DFT results

Crystal	Space group	Case	Method	Remark	Theoretical minimum direct band gap [eV]	observed
Mo1 S4 W1	P-3m1	-3% biaxial strain in (0001), no Poisson relaxation	PBE+D3(BJ)	-	1.907	unstrained Mo0.5W0.5S2 (alloy, 2H, P63/mmc): smallest direct gap = 1.94 eV (80 K, reflectance spectroscopy)
O6 Sc2 Sn1 Zn1	P-6m2	-	hybrid DFT (HSE06)	-	1.843	-
Cd1 Hg1 Se2	C2	-	HSE06@PBE	-	1.014	-
Al1 Cu1 F8 K4	C2/m	(001) plane strained biaxially by -3%	PBEsol+D3(BJ)	-	1.962	-
Ge2 Se1 Te1	R-3m	-	DFT-PBEsol	doubtful: the gap is so narrow that the bands may be crossed or inverted	0.099	-
high quartz (SiO2)	-	(0001) plane strained biaxially by -1.6%	DFT-PBEsol	-	5.648	unstrained SiO2 (P42/mnm): optical gap = 8.75 eV (single crystal, 290 K, optical absorption threshold)
Ge3 O8 Si1	Cmmm	(001) plane strained biaxially by +3%	GW (G0W0 from PBE)	-	4.131	-
SiWO5	Pm	+0.5% biaxial strain in the (001) plane	HSE06@PBE	-	4.269	-
Nb1 O4 Sc1	Cmmm	+1.5% strain applied along the [010] axis	DFT-PBE	-	2.224	unstrained Nb1 O4 Sc1 (monoclinic wolframite-type, P2/c): band gap = 4.8 eV (powder, UV-vis diffuse reflectance)
F1 K1	Fm-3m	+1% strain applied along the [111] axis	HSE06@PBE	-	8.382	unstrained F1 K1 (rocksalt, Fm-3m): band gap = 10.7 eV
Hf1 O3 Sr1	R3m	-	GW (G0W0 from PBE)	-	5.852	Hf1 O3 Sr1 (Pnma): band gap = 6.1 eV (film, spectroscopic ellipsometry)
Bi2 O2 Se1	I4/mmm	+3% strain applied along the [001] axis	GW (G0W0 from PBE)	-	2.111	-
Cu3 Sc1 Se3	R-3	-	HSEsol	-	1.792	-
Ge1 Sr3 Te1	P3m1	-	GLLB-SC	-	1.556	-
C1 Hg1 O1 Sn1	R3m	-	HSEsol	-	0.228	-
SnWO5	Pm	-	DFT-PBEsol	-	0.866	-
Al4 P1 Sb3	Pmm2	-	DFT-PBEsol	-	0.577	-
tetragonal ZrO2	-	-0.8% strain applied along the [100] axis	HSE06@PBE	-	6.176	ZrO2 (tetragonal, P42/nmc): smallest direct gap = 5.87 eV (film, nanostructure, 5 nm layers in Al2O3 nanolaminate, Al2O3 absorption subtracted, optical transmission and reflection)
Ca1 Cs2 O12 V4	P4/mmm	-	PBE+U	-	2.618	-
Al4 Cl3 N3	-	nanosheet	HSE06@PBE	-	4.626	-
Ag4 Na4 S1 Se1 Te2	I4mm	(001) plane strained biaxially by +3.6%	GLLB-SC	-	1.298	-
Mg2Cd3HgTe6	Cm	+3% biaxial strain in the (100) plane	HSE06@PBE	-	1.268	-
tetragonal rutile SnO2	-	under uniaxial strain of +3% in the [001] direction, other dimensions fixed	HSE06@PBE	-	2.281	SnO2 (P42/mnm): band gap = 3.6 eV (n-type)
F2 H1 Na1	R-3m	-	GW (G0W0 from PBE)	-	11.49	-
Mo1 S8 W3	R3m	(0001) plane strained biaxially by -2.25%	DFT (LDA)	-	1.412	Mo0.25W0.75S2 (alloy, P63/mmc): optical gap = 1.9 eV (1 layer, reflectance contrast at room temperature)
tetragonal perovskite BaTiO3	-	+1.5% biaxial strain in (100), no Poisson relaxation	HSEsol	-	3.641	unstrained BaTiO3 (tetragonal, P4mm): smallest direct gap = 3.13 eV (single crystal, 298 K, from k^2 extrapolation, optical absorption edge)
Al2 In1 N6 Sc2 Y1	C2	+1.6% strain applied along the [010] axis	HSE03	-	2.904	-
β-NaS	P6_3/mmc	+0.5% strain applied along the [0001] axis	DFT (r2SCAN)	-	1.530	-
Ge1 Si9	R3m	-1% strain applied along the [1-100] axis	DFT-PBE	-	1.335	-
Ge1 Mg4 O8 Si1	C2/m	-	HSE06@PBE	-	5.027	-
Li1 P1 Se2	Cm	-	hybrid DFT (HSE06)	-	0.535	-
Al1 Ga1 In2 N4	P-42m	-	B3LYP	-	2.207	-